[DFT-HSE06] HfSi2O6 [C222], at 3 GPa: calculated Eg = 6.73 eV
[HSEsol] orthorhombic Sr2ZrPbO6 [#38]: calculated Eg = 2.10 eV
[DFT-PBE] monoclinic LaYN2 [#12], +0.75% shear strain between [010] and [001]: calculated Eg = 0.19 eV
[PBE0@PBE] Ge3Si3N8 [R3]: calculated Eg = 5.33 eV
[HSE06@PBE] CaHBO3 [P21/c], -2% biaxial strain in the (001) plane: calculated Eg = 6.75 eV
[DFT-PBEsol] tetragonal Ba2ZrPbO6 [#123], +0.5% biaxial strain in the (110) plane: calculated Eg = 1.13 eV
[B3PW91] hexagonal ordered W0.5Mo0.5Se2 [#187], +2.25% biaxial strain in the (0001) plane, other dimensions held: calculated Eg = 1.63 eV [observed: W0.5Mo0.5Se2 (monolayer, P63/mmc): optical gap = 1.57 eV (monolayer, 300 K, photoluminescence)]
[DFT-PBE] orthorhombic Hf2NbMoSi4 [#47]: calculated Eg = 0.00 eV
[PBE0@PBE] zinc-blende GaN [#216], +1.5% uniaxial strain along [111], other dimensions held: calculated Eg = 3.50 eV [observed: unstrained GaN (zincblende, F-43m): band gap = 3.28 eV (0 K)]
[HSE06@PBE] scheelite SrWO4 [I41/a], +2.4% uniaxial strain along [001]: calculated Eg = 6.24 eV
[HSE06@PBE] monoclinic SnPtS4 [#10], -2% biaxial strain in the (001) plane: calculated Eg = 1.14 eV
[DFT-PBEsol] orthorhombic LiAlTi2O6 [#25] (remark: doubtful: the cells may differ in a second way, such as a distortion that only some of them made, so their differences needn't come from the stated change): calculated Eg = 3.00 eV